According to PBEsol, ordered Sc₀.₅Al₀.₅N in R3̄m has a computed band gap of 0.69 eV.
At the PBEsol level, a thin (101̄0)-oriented layer of Re1 Si1 Ti1 (roughly 8 angstroms thick, using the ordered phase's crystallographic axes, outermost rhenium atoms replaced by cobalt) shows a computed band gap of 0.00 eV.
At the HSE06 level, the (001) facet of rutile (TiO₂) (d_slab = 7.4 Å) shows a computed band gap of 3.06 eV. Experiment gives bulk TiO2 (rutile, P42/mnm) a band gap of 3.0 eV (bulk).
According to PBE, inverse Heusler Mn₂CoSi has a computed band gap of 0.00 eV.
According to HSEsol, a CsCl-type CsH(110) slab in Pm3̄m (d_slab = 8.2 Å) has a computed band gap of 2.69 eV. Measurements on CsH (Fm-3m) find a band gap of 4.4 eV (at zero pressure).
According to PBEsol, the (010) surface of β-Ga2Se3 in Cc (11.7 Å film) has a computed band gap of 1.27 eV. In the lab, bulk Ga2Se3 (β, Cc) shows a band gap of 1.98 eV (300 K, electrical).
At the LDA level, a Hf1 O4 Si1(110) slab in I4₁/amd (d_slab = 7.0 Å) shows a computed band gap of 3.99 eV. Experiment gives bulk Hf1 O4 Si1 (amorphous) a band gap of 6.0 eV.
According to PBE, Ba1 O6 Pb1 Ti2 in I4mm has a computed band gap of 2.13 eV.
According to AM05, a C1 Si1(100) slab in Ama2 (d_slab = 7.2 Å) has a computed band gap of 0.00 eV. Experiment gives bulk C1 Si1 (6H, P63mc) a band gap of 3.0 eV (UV-Vis-NIR transmission).
According to PBE+D3(BJ), a Cl6 Cs1 K1 Sn1(110) slab in F4̄3m (d_slab = 3.7 Å) has a computed band gap of 2.90 eV.
According to r2SCAN, α-ZrSi in Pnma has a computed band gap of 0.00 eV. In the lab, ZrSi (Pnma) shows a band gap of 0 eV (B27, metallic, no gap).
According to PBEsol, ordered Sc₀.₅Ga₀.₅N in C2/m has a computed band gap of 1.15 eV.
According to PBE+D3(BJ), an Al1 As1 Ga1 N1(112̄0) slab in P3m1 (d_slab = 5.4 Å) has a computed band gap of 0.48 eV.
According to HSE06, ordered Hf₀.₂₅Zr₀.₇₅O₂ in Amm2 has a computed band gap of 5.80 eV.
According to PBE, a two-dimensional structure of Hf1 S1 Sn2 Te5 has a computed band gap of 0.00 eV.
At the vdW-DF2 level, an Al4 Ni3(001) slab in C2/m (d_slab = 9.0 Å) shows a computed band gap of 0.00 eV.